Computed values

crystal; space group; case; experiment; theory; remark; result
Al2GaB2N5; Imm2, No. 44; -; -; r2SCAN; -; electron effective mass 0.42 m_e
ZnBaAsF; P4/nmm, No. 129; -; -; rev-vdW-DF2; -; computed smallest direct gap 0.183 eV
Y-Au-Tl compound YAu2Tl; Fm-3m, No. 225; -; -; LDA; without LO-TO splitting; highest zone-center phonon 139 cm-1
SnCdAg2S3Se; Cm, No. 8; -; -; HSE06; -; computed smallest direct gap 1.167 eV
antiperovskite Mg3NSb; -; 5 GPa; -; PBEsol; -; volume 15.5 Å³/atom
gallium orthovanadate; P2/c, No. 13; keeping the GaTaO4 lattice; -; PBEsol+DMFT; -; computed band gap 2.47 eV
BiLuO2I2; P4mm, No. 99; -; -; TASK; -; electron effective mass 0.31 m_e
ordered Hf0.5Zr0.5RuSb; P-4m2, No. 115; -; -; r2SCAN; -; computed band gap 0.00 eV
YFI2; P63/mmc; +1.5% biaxial strain in the (11-20) plane; -; HSE06+D3; -; volume 29.3 Å³/atom
Co2Si; P-62m; -; Co2Si (Pnma): formation enthalpy = -27.6 kcal/mol (298 K, listed as formation energy); HSE06; -; formation energy -0.28 eV/atom
CuAu-type In0.5Ga0.5P; -; -; In0.5Ga0.5P (alloy, F-43m): band gap = 1.9 eV (295 K); HSE06; -; computed band gap 1.80 eV
Zn2SrTeO6; R-3, No. 148; -; -; HSE06; doubtful; hole mass (harmonic mean over directions) 2.494 m_e
Zr4GaSnC2; P-6m2; -; -; PET-OMAD-S (machine-learned potential); -; bulk modulus 123 GPa
zinc hafnium oxide (Zn6HfO8); Fm-3m, No. 225; -; -; r2SCAN; -; "lowest optical phonon at the zone centre (negative if imaginary) 46.13 cm⁻¹; mean electronic relative permittivity 4.526; long-wavelength refractive index (mean over directions) 2.127; birefringence (extraordinary less ordinary index) 0.000"
CaKI2Br; P1, No. 1; -; -; PBEsol; -; static dielectric constant 6.3
Pd-Ag-Ni-Sn compound PdAgNiSn2; P3m1, No. 156; -; -; optB86b-vdW; -; volume 18.5 Å³/atom